Calculated properties

formula  symmetry  case  observed  method  result
orthorhombic lead aluminate (PbAl₂O₄)  Ama2  -  -  DFT (r2SCAN)  CBM effective mass 1.03 m_e
cubic Hf₃S₄  Pm3̄m  -  -  DFT (r2SCAN)  net magnetization 0.00 μB/atom
Sr2ThMn2As4  C2/m  -  -  DFT (r2SCAN)  maximum local moment m_max 3.98 Bohr magnetons; magnetisation μ0M 0.00 T; ferromagnetic stabilization energy relative to the lowest competing magnetic order -253 meV per magnetic atom
orthorhombic Au₃Sr₂Ge₅  Ibam  -  -  DFT-PBE  mean atomic volume 22.3 Å³/atom
AcTaO4  Cmc21  -  -  DFT (r2SCAN)  electronic part of the relative permittivity (εel) 4.53; min. optical phonon freq. (Γ point) 36 cm⁻¹; highest Γ-point phonon frequency including LO–TO splitting 824 cm⁻¹; average polar-mode frequency ⟨ω⟩ 85 cm⁻¹; lattice contribution to the static permittivity 62.9
trigonal Y₂TlTe₃  P3̄m1  -  -  DFT (r2SCAN)  net magnetization 0.00 μB/atom
rhombohedral Bi₂Pb₄Se  R3̄m  -  -  vdW-DF-cx  density 9.76 g/cm3; E_hull (compound itself excluded from the hull) 86 meV/atom; D(EF) 0.11 per eV per atom
Ba3SbN  R3m  -  -  r²SCAN+rVV10  mean atomic volume 32.8 Å³/atom
OsOF4  P212121  -  -  hybrid DFT (HSE06)  computed min. direct gap 2.51 eV
monoclinic antimony monoiodide (SbI)  C2/m  -  -  rev-vdW-DF2  computed E_gap 0.74 eV
orthorhombic AuY₂  Pnma  -  -  DFT (r2SCAN)  density 7.85 g/cm3; E_hull (compound itself excluded from the hull) -47 meV/atom; atomisation energy per atom 4.60 eV atom⁻¹; D(EF) 0.84 per eV per atom
monoclinic WNbO₂F₆  Cm  -  -  r²SCAN+rVV10  current spin polarization (I_maj − I_min)/(I_maj + I_min) 0.0 %; vF (rms) 5.38 10⁵ m/s; smallest principal plasma frequency 0.09 eV; ρλ figure of merit 37.8 10⁻¹⁶ Ω m²; ρ × λ (best axis) 12.6 10⁻¹⁶ Ω m²; largest principal plasma frequency 4.60 eV
hexagonal Zn₂HgS₃  P6₁  -  -  r²SCAN+rVV10  ΔEf -0.70 eV atom⁻¹
orthorhombic PdBr₂F  Immm  -  -  r²SCAN+rVV10  plasmonic figure of merit −ε′/ε″ at 1550 nm 0.00; spectral reflectance at 1550 nm 22 %; ΔR between polarizations at 1550 nm 17 points
monoclinic NbTiP₄  Cm  -  -  DFT (r2SCAN)  ΔEf -0.73 eV atom⁻¹
orthorhombic calcium orthostannate (Ca₂SnO₄)  Pbam  -  -  hybrid DFT (HSE06)  electronic part of the relative permittivity (εel) 3.48; min. optical phonon freq. (Γ point) 107 cm⁻¹; highest Γ-point phonon frequency including LO–TO splitting 664 cm⁻¹
tetragonal MnMgGe  P4/nmm  -  volume 17.14 Å³/atom (diffraction)  DFT (r2SCAN)  mean atomic volume 17.5 Å³/atom
cubic Ir₃YC  Pm3̄m  wavelength: 633, thickness: 10  -  PBEsol, for the best-conducting or the mean polarisation  first plasmon energy Ep (best-conducting or mean polarisation) 7.99 eV
monoclinic Si₃Cl₄F₄  Cc  -  -  r²SCAN+rVV10  net magnetization 0.00 μB/atom
orthorhombic Cu₂AsPS₂  C222₁  -  -  DFT (r2SCAN)  net magnetization 0.00 μB/atom
La3ZrSb5  P63/mcm  -  -  r²SCAN+rVV10  largest principal plasma frequency 4.64 eV; maximum-to-median ratio of the three principal plasma frequencies 2.6
cubic Be₃TaB  Pm3̄m  -  -  DFT (r2SCAN)  net magnetization 0.00 μB/atom
monoclinic BiCaO₂Br  P2₁/m  -  -  hybrid DFT (HSE06)  computed min. direct gap 4.92 eV; density 5.66 g/cm3; E_hull (compound itself excluded from the hull) -95 meV/atom
trigonal Nb₂Ti  P3̄m1  ISPIN = 1  -  DFT (r2SCAN)  density 7.32 g/cm3; atomisation energy per atom 5.81 eV atom⁻¹; D(EF) 1.506 per eV per atom
monoclinic Zr₂HfCl₆  Cm  -  -  r²SCAN+rVV10  net magnetization 0.00 μB/atom
hexagonal MoTa₂SnS₆  P6̄m2  -  -  DFT (LDA)  ΔEf -1.03 eV atom⁻¹
tetragonal antimony(III) oxide (Sb₂O₃)  P4₂/nmc  -  Sb2O3 (Pccn): band gap 3.32 eV (powder, UV-Vis diffuse reflectance)  hybrid DFT (HSE06)  computed min. direct gap 2.83 eV
rhombohedral potassium lutetium sulfide (KLuS₂)  R3̄m  -  optical gap 4.03 eV (at room temperature, by photoluminescence excitation, on Eu-doped single-crystalline platelets)  hybrid DFT (HSE06)  computed E_gap 3.34 eV
cubic CuNaH₃  Pm3̄m  -  -  DFT-PBEsol  electron-phonon-coupling-weighted log-average phonon energy 85.6 meV; clean-limit London penetration depth 39 nm; intrinsic coherence length ξ0 290 nm; superconducting gap anisotropy on the Fermi surface 21 %; λ⟨ω²⟩ 4629 meV²
orthorhombic Pd₅RaP₃  Cmcm  -  -  DFT (r2SCAN)  mean atomic volume 17.9 Å³/atom
orthorhombic NbHfInN₄  Ima2  -  -  r²SCAN, of the electrons alone, at long wavelengths  index of refraction 2.920; birefringence magnitude 0.156
Hf2S  P63/mmc  -  density 11 g/cm³ (x-ray)  DFT (r2SCAN)  density 11.26 g/cm3; E_hull (compound itself excluded from the hull) 119 meV/atom; atomisation energy per atom 6.28 eV atom⁻¹; D(EF) 0.80 per eV per atom